First-principles data

formula  symmetry  system  theory  remark  result  measured
ThCr2Si2-type BaRu₂As₂  I4/mmm, tetragonal  -  optB88-vdW  -  volume 21.9 Å³ per atom  -
orthorhombic NbWMo₃  Fmm2, orthorhombic  -  MACE-MPA-0 (machine-learned potential)  -  lowest optical phonon at the zone centre (negative if imaginary) 77.75 cm⁻¹  -
wurtzite cadmium telluride  P6₃mc, hexagonal  -  MACE-MPA-0+D3(BJ) (machine-learned potential)  without LO-TO splitting  highest zone-center phonon 142 cm⁻¹  CdTe (F-43m): highest zone-centre phonon = 141 cm⁻¹ (Raman scattering)
B2 TiZn  -  -  DFT-PBEsol  -  density 6.326 g/cm³; mean distance to the nearest neighbour 2.683 Å; lattice constant a 3.098 Å; mean distance from the Ti site to its 8 nearest neighbours 2.683 Å  a = 3.146 Å (B2 (CsCl type))
cubic ZrPtGe  F-43m, cubic  at 4 GPa  DFT-PBEsol  without LO-TO splitting  highest zone-center phonon 223 cm⁻¹  -
orthorhombic zirconium orthosilicate (ZrSiO₄)  Cmmm, orthorhombic  -  DFT-PBEsol  -  volume 10.3 Å³ per atom  ZrSiO4 (I41/amd): volume = 10.90 Å³/atom (diffraction)
β-hafnium  -  -  DFT-PBEsol  doubtful: the cell is unstable against strain in DFT  elastic constant C11 80.67 GPa; elastic constant C12 122.1 GPa; elastic constant C44 54.43 GPa  -
monoclinic Sr₂RuNbO₆  C2/m, monoclinic  biaxially strained by +0.8% in the (001) plane  DFT-PBEsol  -  magnetic moment 0.10 μB per atom  -